DFT results

InCl (Cmcm), (001) surface, 15.8 Å film
functional: HSE06@PBE
calculated direct band gap: 2.292 eV

zinc-blende GaAs (F-43m)
functional: HSE06@PBE
calculated direct band gap: 0.775 eV
expt.: band gap 1.43 eV (sphalerite, at Γ)

Ga2Al3AsSb4 (R3m), (11-20) surface, 8.6 Å film
functional: PBEsol+D3
calculated direct band gap: 1.127 eV

TiSiC2 (P63mc), (11-20) surface, 6.4 Å film
functional: DFT (PBEsol)
calculated direct band gap: 0.879 eV

(100)-oriented ZrO2 surface (#137), 9.0 Å film
functional: PBE0@PBE
calculated direct band gap: 5.707 eV
expt.: ZrO2 (tetragonal, P42/nmc): smallest direct gap 5.87 eV (film, nanostructure, 5 nm layers in Al2O3 nanolaminate, Al2O3 absorption subtracted, optical transmission and reflection)

Mg2CdZnO4 (#99)
functional: PBE0@PBE
calculated direct band gap: 4.381 eV

(010)-oriented Mg2CdHgTe4 surface (#8), 7.0 Å film
functional: HSE06@PBE
calculated direct band gap: 2.309 eV

Pb7S6Se (#12)
functional: HSE06@PBE
calculated direct band gap: 0.782 eV

(010)-oriented SnGeO4 surface (#65), 6.6 Å film
functional: r²SCAN+rVV10
calculated direct band gap: 1.674 eV

(11-20)-oriented LaYO3 surface (#156), 3.8 Å film
functional: HSE06@PBE
calculated direct band gap: 4.576 eV

coloradoite (HgTe), (110) facet, 13.8 Å film
functional: r²SCAN+D4
calculated direct band gap: 0.521 eV
expt.: bulk HgTe (zincblende, F-43m): band gap 0.0 eV (298 K, zero-gap, direct)

alpha-quartz SiO2 (P3221), (0001) surface, 10.9 Å film
functional: DFT (PBEsol)
calculated direct band gap: 3.763 eV
expt.: bulk SiO2 (P42/mnm): optical gap 8.75 eV (single crystal, 290 K, optical absorption threshold)

2H-GaS, 2D form, 4 layers
functional: HSE06 hybrid DFT
calculated direct band gap: 2.835 eV
expt.: bulk GaS (P63/mmc): smallest direct gap 2.83 eV (single crystal, 298 K, peak position, possibly excitonic, reflection peak)

K2NaAlF6 (Fm-3m)
functional: r2SCAN meta-GGA
calculated direct band gap: 8.190 eV

LiOH (#129), 2D form, 1 layer
functional: DFT-LDA
calculated direct band gap: 3.968 eV

tetragonal Sr2MgWO6
functional: HSE06@PBE
calculated direct band gap: 4.864 eV
expt.: optical gap 3.6 eV (onset of absorption, approximate)